Simulation summary

According to PBE+D3(BJ), dzharkenite (iron diselenide) has a formation energy of -0.4 eV per atom. Experimentally, FeSe2 (Pnnm) has a formation enthalpy of -108.7 kJ/mol (powder, 298.15 K, assessed thermochemical data).

At the DFT-PBE level, SiO2 in P6322 (-1.2% biaxial strain in the (10-10) plane) shows a volume of 16 Å³ per atom. In the lab, unstrained SiO2 (P3121) shows a volume of 12.58 Å³/atom (diffraction).

According to WC, Ni2GeSi in Pmm2 has a density of states within about 0.2 eV of the Fermi level of 0.310 states/eV per atom and a mean Fermi velocity of 5.857 10⁵ m/s.

According to DFT-r2SCAN, Al2Zn2O5 in P63/mmc (at 4 gigapascals) has a mean electron effective mass of 0.34 electron masses.

According to DFT-PBEsol, Au2AlSn in P-6m2 has a volume of 20 Å³ per atom.

According to GW (G₀W₀@PBE), titanium dioxide (TiO2) in Pa-3 (at the lattice parameters of SnO2) has a calculated smallest direct gap of 2.275 eV. In the lab, unstrained TiO2 (anatase, I41/amd) shows a smallest direct gap of 3.5 eV.

At the DFT-PBE level, CuGaCr4S8 in F-43m (-1% uniaxial strain along [111]) shows a net magnetic moment of 0.8 μB per atom.

At the DFT-PBE level, BaTiO3 in Pm-3m (on the lattice of BaTaO3) shows a Poisson's ratio (Hill average) of 0.205, a longitudinal speed of sound in a polycrystal of 6.449 km/s, a transverse speed of sound in a polycrystal of 3.927 km/s and an elastic Debye temperature of 536.3 K. In experiments on unstrained BaTiO3 (P4mm), the longitudinal speed of sound is 5470 m/s, or 5.47 km/s (298 K, poled ceramic, along poling axis, constant D (piezoelectrically stiffened)) and the transverse speed of sound is 3.16 km/s (ceramic, poled, 90° cut to poling axis). In experiments on unstrained BaTiO3 (tetragonal, P4mm), the Poisson's ratio is 0.332 (polycrystal, 293 K).